Simulation summary

[r2SCAN] Zn₇HgS₆Te₂ (P3m1, No. 156), +3% biaxial strain in the (0001) plane: a = 4.101 Å, length of lattice vector c = 25.74 Å, mass density = 4.898 g/cm³, ⟨d_NN⟩ = 2.398 Å, shortest Te–X distance (X in the first shell) = 2.581 Å, maximum first-shell bond length around tellurium = 2.646 Å
[r2SCAN] intermetallic Sc₄TiVPd₆ (C2/m, No. 12) (remark: doubtful): a = 8.968 Å, unit-cell edge length b = 6.709 Å, length of lattice vector c = 7.156 Å, mass density = 7.434 g/cm³, ⟨d_NN⟩ = 2.734 Å, angle between the a and c axes of the conventional cell = 107.9 deg
[HSE06] InAlSb₂ (indium aluminum antimonide) (P4̄m2, No. 115), -1.6% biaxial strain in the (001) plane: a = 4.421 Å, length of lattice vector c = 12.91 Å, mass density = 5.072 g/cm³, ⟨d_NN⟩ = 2.720 Å, shortest Al–X distance (X in the first shell) = 2.674 Å, maximum first-shell bond length around aluminum = 2.685 Å
[r2SCAN] Li₂O (lithium oxide) (Fm3̄m, No. 225): a = 4.573 Å, mass density = 2.075 g/cm³, ⟨d_NN⟩ = 1.980 Å, shortest O–X distance (X in the first shell) = 1.980 Å, maximum first-shell bond length around oxygen = 1.980 Å [lab value: a = 4.62 Å (fluorite, X-ray diffraction), density = 2.013 g/cm³ (298 K)]
[HSE06] LiLaTe2 (R-3m): a = 4.540 Å, length of lattice vector c = 21.18 Å, mass density = 5.285 g/cm³, ⟨d_NN⟩ = 3.134 Å
[r2SCAN] intermetallic ZrZnGa₂ (P4/mmm, No. 123): a = 4.067 Å, length of lattice vector c = 3.995 Å, mass density = 7.439 g/cm³, ⟨d_NN⟩ = 2.850 Å
[r2SCAN] HfTi3N4 (Pmmm): a = 3.063 Å, unit-cell edge length b = 4.318 Å, length of lattice vector c = 6.111 Å, mass density = 7.768 g/cm³, ⟨d_NN⟩ = 2.128 Å
[PBEsol] Sc₂CS (P6₃/mmc, No. 194): a = 3.410 Å, length of lattice vector c = 11.82 Å, mass density = 3.740 g/cm³, ⟨d_NN⟩ = 2.392 Å
[r2SCAN] Ga₂CuAsTe₂ (I4̄m2, No. 119): a = 4.162 Å, length of lattice vector c = 17.83 Å, mass density = 5.733 g/cm³, ⟨d_NN⟩ = 2.517 Å
[r2SCAN] Al₃InN₃As (Pm, No. 6), at 8 GPa: a = 5.302 Å, unit-cell edge length b = 3.328 Å, length of lattice vector c = 6.055 Å, mass density = 4.861 g/cm³, ⟨d_NN⟩ = 1.957 Å, shortest In–X distance (X in the first shell) = 2.159 Å
[r2SCAN] Li₃NbO₄ (lithium niobium oxide) (I4/mmm, No. 139), at 1.5 GPa: a = 4.097 Å, length of lattice vector c = 8.372 Å, mass density = 4.200 g/cm³, ⟨d_NN⟩ = 1.998 Å, shortest Nb–X distance (X in the first shell) = 1.909 Å, maximum first-shell bond length around niobium = 2.048 Å
[PBEsol] K4SSe (R-3m): a = 5.267 Å, length of lattice vector c = 25.80 Å, mass density = 2.150 g/cm³, ⟨d_NN⟩ = 3.189 Å
[r2SCAN] SnGe₄Se₄Te (R3m, No. 160): a = 4.029 Å, length of lattice vector c = 54.38 Å, mass density = 5.557 g/cm³, ⟨d_NN⟩ = 2.707 Å, shortest Se–X distance (X in the first shell) = 2.657 Å, maximum first-shell bond length around selenium = 3.172 Å
[r2SCAN] Zn₂Hg₄SeTe₅ (Cm, No. 8): a = 14.94 Å, unit-cell edge length b = 4.478 Å, length of lattice vector c = 12.70 Å, mass density = 7.135 g/cm³, ⟨d_NN⟩ = 2.690 Å, angle between the a and c axes of the conventional cell = 115.3 deg
[r2SCAN] Sb₃Se₂ (R3̄m, No. 166), -3.6% biaxial strain in the (0001) plane: a = 3.954 Å, length of lattice vector c = 30.93 Å, mass density = 6.223 g/cm³, ⟨d_NN⟩ = 2.838 Å, shortest Se–X distance (X in the first shell) = 2.837 Å, out-of-plane strain normal to (0001) = 5.454 %
[r2SCAN] Ni₅Si (nickel silicide) (Cmmm, No. 65): a = 3.508 Å, unit-cell edge length b = 10.26 Å, length of lattice vector c = 3.485 Å, mass density = 8.517 g/cm³, ⟨d_NN⟩ = 2.422 Å
[r2SCAN] intermetallic CoMo₃ (Immm, No. 71): a = 3.139 Å, unit-cell edge length b = 4.338 Å, length of lattice vector c = 8.627 Å, mass density = 9.803 g/cm³, ⟨d_NN⟩ = 2.647 Å, shortest Co–X distance (X in the first shell) = 2.677 Å
[r2SCAN] IrRbKCsH₆ (F4̄3m, No. 216): a = 8.745 Å, mass density = 4.526 g/cm³, ⟨d_NN⟩ = 2.070 Å
[r2SCAN] TiSi₄C₅ (I4̄, No. 82), +1.2% biaxial strain in the (001) plane: a = 7.080 Å, length of lattice vector c = 4.398 Å, mass density = 3.319 g/cm³, ⟨d_NN⟩ = 1.912 Å, shortest C–X distance (X in the first shell) = 1.895 Å, maximum first-shell bond length around carbon = 2.037 Å
[HSE06] IrPS (P2₁3, No. 198): a = 5.638 Å, mass density = 9.460 g/cm³, ⟨d_NN⟩ = 2.220 Å, Ir–neighbour distance averaged over the 6 closest atoms = 2.366 Å [lab value: IrPS (pyrite type): density = 9.4 g/cm³ (298 K, X-ray density)]
[r²SCAN+D3(BJ)] SnHf₂SSe₅ (Cm, No. 8), +2% uniaxial strain along [010]: a = 6.505 Å, unit-cell edge length b = 11.48 Å, length of lattice vector c = 6.205 Å, mass density = 6.469 g/cm³, ⟨d_NN⟩ = 2.626 Å, shortest Hf–X distance (X in the first shell) = 2.531 Å
[HSE06] BaSr₂CaSe₄ (barium strontium calcium selenide) (P2/m, No. 10): a = 7.707 Å, unit-cell edge length b = 4.450 Å, length of lattice vector c = 7.713 Å, mass density = 4.450 g/cm³, ⟨d_NN⟩ = 3.119 Å, angle between the a and c axes of the conventional cell = 109.4 deg
[r2SCAN] Sn₃Si₇ (tin silicide) (I4̄m2, No. 119), -1% biaxial strain in the (001) plane: a = 4.020 Å, length of lattice vector c = 29.36 Å, mass density = 3.868 g/cm³, ⟨d_NN⟩ = 2.460 Å, shortest Si–X distance (X in the first shell) = 2.393 Å, maximum first-shell bond length around silicon = 2.553 Å
[r²SCAN+D3(BJ)] AgNCO (P21/m), -1% biaxial strain in the (001) plane: a = 3.263 Å, unit-cell edge length b = 6.090 Å, length of lattice vector c = 5.659 Å, mass density = 4.435 g/cm³, ⟨d_NN⟩ = 1.421 Å, shortest N–X distance (X in the first shell) = 1.198 Å [lab value: AgNCO (P21/m): a = 5.474, b = 6.378, c = 3.417 Å (neutron powder diffraction, on the paper's own axes); unstrained AgNCO (P21/m): density = 4 g/cm³ (293 K)]
[HSE06] Sr₂HfO₄ (strontium hafnium oxide) (Pbam, No. 55): a = 6.034 Å, unit-cell edge length b = 10.27 Å, length of lattice vector c = 3.351 Å, mass density = 6.680 g/cm³, ⟨d_NN⟩ = 2.208 Å, shortest O–X distance (X in the first shell) = 2.058 Å
[HSE06] CuGaS₂ (copper gallium sulfide) (R3̄m, No. 166): a = 3.611 Å, length of lattice vector c = 20.66 Å, mass density = 4.215 g/cm³, ⟨d_NN⟩ = 2.224 Å, Ga–neighbour distance averaged over the 6 closest atoms = 2.455 Å [lab value: CuGaS2 (chalcopyrite, I-42d): density = 4.35 g/cm³]
[HSE06+D3] AsCl2Br (P1), at 6 GPa: a = 3.711 Å, unit-cell edge length b = 5.157 Å, length of lattice vector c = 5.860 Å, mass density = 3.942 g/cm³, ⟨d_NN⟩ = 2.235 Å, shortest As–X distance (X in the first shell) = 2.197 Å
[r2SCAN] B27 TiSi, -0.5% biaxial strain in the (001) plane: a = 6.474 Å, unit-cell edge length b = 3.615 Å, length of lattice vector c = 5.000 Å, mass density = 4.311 g/cm³, ⟨d_NN⟩ = 2.473 Å, shortest Ti–X distance (X in the first shell) = 2.562 Å [lab value: TiSi (Pnma): a = 6.55, b = 3.64, c = 4.99 Å (published cell of synthetic TiSi, on the paper's own axes); unstrained TiSi (orthorhombic, Pnma): density = 4.34 g/cm³ (printed as specific gravity)]
[HSE06] Bi₂O₂S (Pnnm, No. 58), +1% uniaxial strain along [001]: a = 3.904 Å, unit-cell edge length b = 11.90 Å, length of lattice vector c = 3.873 Å, mass density = 8.898 g/cm³, ⟨d_NN⟩ = 2.347 Å, shortest S–X distance (X in the first shell) = 2.985 Å [lab value: Bi2O2S (Pnnm): a = 3.874 Å (X-ray diffraction, on the paper's own axes)]
[r2SCAN] KInO₂ (potassium indium oxide) (P6₃/mmc, No. 194), +1% biaxial strain in the (11-20) plane: a = 3.325 Å, length of lattice vector c = 12.35 Å, mass density = 5.263 g/cm³, ⟨d_NN⟩ = 2.346 Å, shortest K–X distance (X in the first shell) = 2.725 Å, maximum first-shell bond length around potassium = 2.734 Å
[r2SCAN] intermetallic Ag₂Al (Cmmm, No. 65): a = 4.161 Å, unit-cell edge length b = 12.36 Å, length of lattice vector c = 3.842 Å, mass density = 8.159 g/cm³, ⟨d_NN⟩ = 2.794 Å [lab value: Ag2Al (Mg type (hP2), P63/mmc): density = 8.12 g/cm³]
[HSE06] SbNbO₄ (Cmc2₁, No. 36): a = 3.912 Å, unit-cell edge length b = 14.71 Å, length of lattice vector c = 5.823 Å, mass density = 5.525 g/cm³, ⟨d_NN⟩ = 1.938 Å, shortest Sb–X distance (X in the first shell) = 1.995 Å [lab value: SbNbO4 (stibiocolumbite, Pna21): density = 5.68 g/cm³]